DFT-r2SCAN gives BP (Fm-3m) (remark: doubtful: it includes the strain energy of another functional's geometry) an energy relative to the zinc blende structure of 1228 meV/atom. PBE+D3(BJ) gives α-MgCl2 (R-3m) a shear modulus (Hill average) of 12.65 GPa, a Young's modulus (Hill average) of 31.92 GPa, an elastic constant C11 of 72.82 GPa, an elastic constant C12 of 18.47 GPa and an elastic constant C13 of 7.32 GPa. DFT-PBEsol gives InAlP2 (P3m1) (fixed GaAlP2 cell) a lowest optical phonon at the zone centre (negative if imaginary) of 43.78 cm⁻¹ and a mean electronic relative permittivity of 9.109. MACE-MPA-0 (machine-learned potential) gives Ag5PBr2 (R-3m) a shear modulus (Hill average) of 3.93 GPa, a Young's modulus (Hill average) of 11.41 GPa, an elastic constant C11 of 46.11 GPa, an elastic constant C12 of 40.37 GPa, an elastic constant C13 of 30.07 GPa and an elastic constant C33 of 52.26 GPa. DFT-PBEsol predicts that In2Ga3AlN6 (Cm) has a shortest distance from Ga to its first shell of neighbours of 1.930 Å and a longest distance from Ga to its first shell of neighbours of 2.014 Å. DFT-PBEsol predicts that La2V2O9 (C2/m) has a mean distance from the V site to its 6 nearest neighbours of 1.885 Å. DFT-PBEsol predicts that cubic Ba2CaWO6 (+0.8% equibiaxial strain in (001)) (remark: doubtful) has a mean electron effective mass of 0.81 electron masses. DFT (LDA) predicts that rock-salt MgO has a volume of 9.0 Å³ per atom. As measured, it has a volume of 9.31 Å³/atom (296 K, diffraction). DFT (LDA) predicts that InLiO (P4/mmm) (remark: doubtful: it includes the strain energy of another functional's geometry) has a formation energy of -1.35 eV per atom. PET-OMAD-S (machine-learned potential) gives InAlSb2 (P3m1) a volume of 31.7 Å³ per atom. MEAM (force field) predicts that Co5Cu (P-6m2) has a lowest optical phonon at the zone centre (negative if imaginary) of 68.85 cm⁻¹. DFT-HSE06 gives Zn2STe (R3m) a calculated smallest direct gap of 1.297 eV. MACE-MPA-0+D3(BJ) (machine-learned potential) predicts that ScGaO3 (P63/mmc) has a volume of 11.2 Å³ per atom. DFT (LDA) predicts that HfCl4 (P2/c) (+1.5% biaxial strain parallel to (001), zero out-of-plane strain) has an energy relative to the unstrained cell of 1.190 meV/atom and a mean in-plane stress, positive in tension of 0.462 GPa. PET-OMat-S (machine-learned potential) gives Mg2OsH6 (Fm-3m) (+3% equibiaxial strain in (111)) a volume of 8.6 Å³ per atom. WC gives MgZnO2 (P-6m2) (-1.5% equibiaxial strain in (10-10)) a calculated smallest direct gap of 2.047 eV. Measurements on MgZnO2 (alloy, P63mc) find a band gap of 4.5 eV (film). SevenNet-l3i5 (machine-learned potential) gives Co2Ni2PtSi3 (Pm) (remark: doubtful: it relaxed to a cell whose proportions differ from the given one's by over 8%) a shear modulus (Hill average) of 47.29 GPa and a Young's modulus (Hill average) of 128.9 GPa. GW (G0W0 from PBEsol) gives GeSiS2Se2 (C2) a calculated band gap of 2.75 eV. DFT-PBE gives Cd4MgTe5 (Imm2) a formation energy of -0.55 eV per atom. PW91 gives SiO2 (Fd-3m) (+2% biaxial strain in the (110) plane, other dimensions held) a calculated smallest direct gap of 5.240 eV. In experiments on unstrained SiO2 (P42/mnm), the optical gap is 8.75 eV (single crystal, 290 K, optical absorption threshold). DFT-PBE gives a sheet of SnS2 a mean in-plane Young's modulus of the sheet of 66.10 N/m. DFT-PBEsol predicts that WMoCo3Ru3 (P-6m2) (P = 10 GPa) has a density of states within about 0.2 eV of the Fermi level of 0.780 states/eV per atom. rigid-ion Morse (force field) gives SnGeO4 (P21/c) (+1.6% equibiaxial strain in (001)) a lowest optical phonon at the zone centre (negative if imaginary) of 81.64 cm⁻¹. DFT-r2SCAN predicts that wurtzite MgTe (P63mc) has a mean electron effective mass of 0.19 electron masses. DFT (LDA) predicts that wurtzite ZnO (P63mc) has a hole mass (harmonic mean over directions) of 0.454 m_e, a shear modulus (Hill average) of 43.55 GPa, a Young's modulus (Hill average) of 119.9 GPa, an elastic constant C11 of 223.2 GPa and an elastic constant C12 of 139.1 GPa. In the lab, ZnO (P63mc) shows a hole mass of 0.59 m_e (overall value), a shear modulus of 46 GPa (polycrystal, 298 K), a Young's modulus of 125 GPa (ceramic, approximate, extrapolated to zero porosity, ultrasonic velocity), a C11 of 209.7 GPa (zincite, single crystal, 298 K) and a C12 of 121 GPa (wurtzite). MACE-MPA-0 (machine-learned potential) predicts that HfSnSi2O8 (I-4m2) has an elastic constant C44 of 85.27 GPa. DFT (LDA) predicts that GaB3As2Sb2 (P3m1) (at 4 GPa) has a density of states within about 0.2 eV of the Fermi level of 0.051 states/eV per atom. DFT (LDA) gives Ca6BiSbN2 (Fm-3m) a Poisson's ratio (Hill average) of 0.160, a longitudinal speed of sound in a polycrystal of 5.462 km/s, a transverse speed of sound in a polycrystal of 3.475 km/s and an elastic Debye temperature of 406.6 K. DFT-r2SCAN gives NiCo2Te4 (Fd-3m) a density of states within about 0.4 eV of the Fermi level of 0.418 states/eV per atom. HSE06@PBE gives Ge3SSeTe (I4mm) a calculated smallest direct gap of 0.604 eV. GFN1-xTB (tight binding) gives Mo4S3Se4Te (Cm) a hole mass (harmonic mean over directions) of 2.560 m_e. rVV10 predicts that BN (P63/mmc) has a volume of 9.2 Å³ per atom. Measurements on it find a volume of 9.04 Å³/atom (diffraction).